Formula & Symmetry & Method & Remark & Result & measured \\
\hline
Cr$_2$Mn$_2$SiB$_4$ & Immm & r2SCAN & the magnetic order is undecided & max. atomic moment 2.20 Bohr magnetons; magnetisation μ$_{0M}$ 0.61 T; unsigned degree of spin polarisation at E$_F$ 1 %; ferromagnetic stabilization energy relative to the lowest competing magnetic order 3 meV per magnetic atom & - \\
Co8Ga7Ge5 & P1 & r2SCAN & the magnetic order is undecided & max. atomic moment 0.30 Bohr magnetons; magnetisation μ$_{0M}$ 0.04 T; unsigned degree of spin polarisation at E$_F$ 34 %; ferromagnetic stabilization energy relative to the lowest competing magnetic order 1 meV per magnetic atom & - \\
Fe$_8$B$_2$Sb & P422 & r2SCAN & - & max. atomic moment 2.60 Bohr magnetons; magnetisation μ$_{0M}$ 1.80 T; unsigned degree of spin polarisation at E$_F$ 49 %; ferromagnetic stabilization energy relative to the lowest competing magnetic order 92 meV per magnetic atom & - \\
MnAuHg & P4mm & r2SCAN & - & max. atomic moment 4.23 Bohr magnetons; magnetisation μ$_{0M}$ 0.00 T; unsigned degree of spin polarisation at E$_F$ 5 %; ferromagnetic stabilization energy relative to the lowest competing magnetic order -54 meV per magnetic atom & - \\
Sr2CuO2I2 & P4/mnc & r²SCAN+U+rVV10 & - & max. atomic moment 0.58 Bohr magnetons; magnetisation μ$_{0M}$ 0.00 T; ferromagnetic stabilization energy relative to the lowest competing magnetic order -158 meV per magnetic atom & - \\
Sr$_2$Ca$_2$NiFeMo$_2$O$_{12}$ & P2$_1$/c & r2SCAN & - & max. atomic moment 3.67 Bohr magnetons; magnetisation μ$_{0M}$ 0.10 T; unsigned degree of spin polarisation at E$_F$ 100 %; ferromagnetic stabilization energy relative to the lowest competing magnetic order -21 meV per magnetic atom & - \\
V3Mn4Co & Im-3m & r2SCAN & - & max. atomic moment 2.83 Bohr magnetons; magnetisation μ$_{0M}$ 0.55 T; unsigned degree of spin polarisation at E$_F$ 0.00 % & - \\
CdNi$_3$F$_8$ & R-3 & r²SCAN+U & the magnetic order is undecided & max. atomic moment 1.75 Bohr magnetons; magnetisation μ$_{0M}$ 0.18 T; ferromagnetic stabilization energy relative to the lowest competing magnetic order -9 meV per magnetic atom & - \\
double perovskite La$_2$MgIrO$_6$ & - & r2SCAN & - & max. atomic moment 0.45 Bohr magnetons; magnetisation μ$_{0M}$ 0.00 T; ferromagnetic stabilization energy relative to the lowest competing magnetic order -4 meV per magnetic atom & ordered moment 0.6 μB (for Ir, new refinement of earlier neutron powder data) \\
FeGa & R-3m & r2SCAN & - & max. atomic moment 2.68 Bohr magnetons; magnetisation μ$_{0M}$ 1.03 T; unsigned degree of spin polarisation at E$_F$ 64 %; ferromagnetic stabilization energy relative to the lowest competing magnetic order 7 meV per magnetic atom & - \\
YThFeCo3Al2 & Pmma & r2SCAN & the magnetic order is undecided & max. atomic moment 2.70 Bohr magnetons; magnetisation μ$_{0M}$ 0.59 T; unsigned degree of spin polarisation at E$_F$ 12 %; ferromagnetic stabilization energy relative to the lowest competing magnetic order 4 meV per magnetic atom & - \\
Li3NiFeSc3O8 & C2 & r²SCAN+U & - & max. atomic moment 3.38 Bohr magnetons; ferromagnetic stabilization energy relative to the lowest competing magnetic order -31 meV per magnetic atom & - \\